Simulation summary

1. Ag3Co3PtO8 (P2/m), spin-paired calculation: r2SCAN+U+rVV10 volume per atom 11.1 Å³/atom
2. Hf11MoN16 (P2): r2SCANh volume per atom 10.7 Å³/atom
3. Ti3Al7 (C2/m): DFT (r2SCAN) volume per atom 15.7 Å³/atom
4. ScTi6Ru7 (R-3): DFT (r2SCAN) volume per atom 14.7 Å³/atom
5. Zr2N2Te (P-3m1): r2SCAN+rVV10 volume per atom 16.6 Å³/atom
6. BaBiO3 (barium bismuthate) (Pnnm): DFT (r2SCAN) volume per atom 17.4 Å³/atom [observed: BaBiO3 (C2/m): volume 16.35 Å³/atom (diffraction)]
7. Zn4GaAl5S12 (P3m1): hybrid DFT (HSE06) volume per atom 19.6 Å³/atom
8. CdI2-type nickel ditelluride: r2SCAN+rVV10 volume per atom 22.6 Å³/atom [observed: volume 22.94 Å³/atom (diffraction)]
9. LaBiO4 (C2/c): DFT (r2SCAN) volume per atom 14.9 Å³/atom
10. NiMn2TiO6 (R-3): r2SCAN+U volume per atom 10.2 Å³/atom
11. LaTa2W2O11ClF (P2_1/m): r2SCAN+D4 volume per atom 15.2 Å³/atom
12. Ge2V2O7 (C2/c): r2SCAN+U volume per atom 12.7 Å³/atom
13. MgZn2Be3Te6 (Pna2_1): r2SCAN+rVV10 volume per atom 25.9 Å³/atom
14. Mg16GeTe18 (P3): r2SCAN+rVV10 volume per atom 33.6 Å³/atom
15. Na9O3(PO4) (I4/m): DFT (r2SCAN) volume per atom 13.5 Å³/atom
16. SrTi8NbGa26AlO5 (I4mm): DFT (r2SCAN) volume per atom 14.7 Å³/atom
17. LiTl11Pa4F32 (Cm): PBE0 volume per atom 19.6 Å³/atom
18. 3R-niobium disulfide: r2SCAN+D4 volume per atom 19.9 Å³/atom
19. Mg3Zn7F20 (Cmmm): DFT (r2SCAN) volume per atom 11.3 Å³/atom
20. Ir5Si3 (Pbam): DFT (r2SCAN) volume per atom 13.7 Å³/atom
21. CaVSiO4 (Pnma): DFT (r2SCAN) volume per atom 12.4 Å³/atom
22. Ta2V3B12 (C2/m): DFT (r2SCAN) volume per atom 8.1 Å³/atom
23. Zn2Ti3O8 (P-1): DFT (r2SCAN) volume per atom 10.3 Å³/atom
24. LuScP2 (P4/mmm): DFT (r2SCAN) volume per atom 19.9 Å³/atom
25. La4IrCd6Sn6 (Im-3m): DFT (PBEsol) volume per atom 24.2 Å³/atom
26. LuGe (P-62m): DFT (r2SCAN) volume per atom 23.3 Å³/atom
27. Na2MgSnSi4O12 (P2/c): DFT (r2SCAN) volume per atom 11.1 Å³/atom
28. Cs4ICl3 (P4/mmm): r2SCAN+rVV10 volume per atom 37.4 Å³/atom
29. NaPb2NdTi4O12 (Pm): DFT (r2SCAN) volume per atom 12.0 Å³/atom
30. YB3C3 (Cmme): DFT (r2SCAN) volume per atom 10.6 Å³/atom
31. TlNbO4 (P2_12_12): DFT (r2SCAN) volume per atom 12.9 Å³/atom
32. RhPtP4 (P2_1/c): DFT (r2SCAN) volume per atom 15.4 Å³/atom